Computed values

With GGA-PBEsol, we obtain for CoFe$_{14}$Ni [#139] (+2% biaxial strain in the (001) plane) an electronic DOS in a window of about ±0.4 eV centered on the Fermi energy of 0.928 states/eV per atom, a degree of spin polarisation around E$_F$ of 3.38 %, a largest single-site spin moment (m$_{max}$) of 2.459 μ_B and a ⟨σ$_∥$⟩ (tension positive) of 5.139 GPa.
Calculations on β-dichromium nitride with r2SCAN+rVV10 yield an electronic DOS in a window of about ±0.2 eV centered on the Fermi energy of 0.978 states/eV per atom.
With r2SCAN+D3(BJ), we obtain for Ne [Fm-3m] (at 4.5 GPa) a theoretical lowest direct bandgap of 14.07 eV. In the lab, Ne (solid, Fm-3m) at ambient pressure shows a band gap of 21.58 eV.
Calculations on AlFeO3 [R3c] with GGA-PBEsol (remark: not the ground state) yield an average volume per atom of 9 Å3/atom. In the lab, AlFeO3 (Pna21) shows a volume of 9.82 Å³/atom (30 K, diffraction).
Calculations on ordered Sn$_{0.8}$Ge$_{0.2}$S$_{0.8}$Se$_{1.2}$ [#156] (+2.4% uniaxial strain along [0001]) with rev-vdW-DF2 yield an elastic strain energy of 0.808 meV/atom and a uniaxial stress (tension positive) of 0.532 GPa.
Calculations on trirutile-type magnesium tantalate (-4.5% biaxial strain in the (001) plane, other dimensions held) with MACE-MPA-0 (machine-learned potential) yield an elastic strain energy of 64.50 meV/atom and a ⟨σ$_∥$⟩ (tension positive) of -21.55 GPa.
Calculations on cubic AlPt$_3$ (+0.8% biaxial strain in the (110) plane) with HSE yield an average volume per atom of 15 Å3/atom.
With r²SCAN, we obtain for Mg7Se5Te2 [R3m] (+1% uniaxial strain along [11-20]) an average volume per atom of 28 Å3/atom.
With r2SCAN+rVV10, we obtain for CdCr$_2$O$_6$V [#146] (R3 order with 12% unlike pairs) (remark: doubtful: it includes the strain energy of another functional's geometry) a relative energy taking the R3 atomic ordering with 100% unlike-species pairs as zero of 5.084 meV/atom.
Calculations on CaAgTeBr [R-3m] with rev-vdW-DF2 yield an E$_{form}$ of -1.3 eV atom⁻¹.
Calculations on Zr3IrCo2 [P-3m1] with SevenNet-0 (machine-learned potential) yield a softest optical mode frequency at q = 0 (negative if unstable) of -73.54 cm-1.
Calculations on BAl6P2As5 [Imm2] (-0.5% biaxial strain in the (001) plane) with HSE yield a theoretical band-gap energy of 1.5 eV.
Calculations on ordered Al$_{0.625}$Ga$_{0.375}$N [#21] (+1.5% uniaxial strain along [100], other dimensions held) with HSE (remark: doubtful) yield a direction-averaged hole mass m$_h$ (harmonic mean) of 0.731 m_0.
Calculations on GeLi$_2$Se$_3$ [#9] with r²SCAN yield an average volume per atom of 24 Å3/atom.
Calculations on BiGe$_2$Mg$_2$Sb$_3$ [#5] with PET-MAD-S 1.6 (machine-learned potential) yield a Hill-averaged shear modulus G$_H$ of 16.90 GPa, a VRH Young's modulus of 44.49 GPa, a Hill-averaged Poisson ratio of 0.316, a polycrystalline longitudinal sound velocity of 3.557 km/s, a transverse sound velocity v$_t$ of the polycrystalline aggregate of 1.844 km/s and a Debye temperature (elastic) of 193.4 K.
Calculations on MoS$_4$Se$_2$Sn$_2$ [#164] with MS1 (remark: doubtful: it includes the strain energy of another functional's geometry) yield an E$_{form}$ of -0.3 eV atom⁻¹.
Calculations on As$_5$Ga$_3$Sb$_2$ [#44] with SG4 yield an E$_{form}$ of 0.0 eV atom⁻¹.
With optB88-vdW, we obtain for As$_2$La$_2$Pd [#194] (+1% biaxial strain in the (0001) plane) an electronic DOS in a window of about ±0.2 eV centered on the Fermi energy of 0.184 states/eV per atom.
Calculations on Co$_7$Cr [#123] (+3% biaxial strain in the (001) plane, other dimensions held) with r²SCAN yield a net spin moment of 1.9 μB/atom.
With GGA-PBEsol, we obtain for O$_8$PbSb$_2$Sn [#12] a direction-averaged hole mass m$_h$ (harmonic mean) of 0.944 m_0.
With GGA-PBEsol, we obtain for HfKO$_6$ScTi [#216] (remark: without LO-TO splitting) a top zone-centre optical mode of 898 cm-1.
With OFR2, we obtain for BiO$_6$Ru$_2$ [#162] (+2% biaxial strain in the (0001) plane) an average volume per atom of 13 Å3/atom.
With r²SCAN, we obtain for AgAl$_4$CoNiPt [#47] (remark: doubtful: it includes the strain energy of another functional's geometry) an E$_{form}$ of -0.5 eV atom⁻¹.
With rev-vdW-DF2, we obtain for vanadium tetrafluoride [#14] (no spin) an energy difference E − E$_{FM}$ (reference initialized as FM) of 229.3 meV per V atom.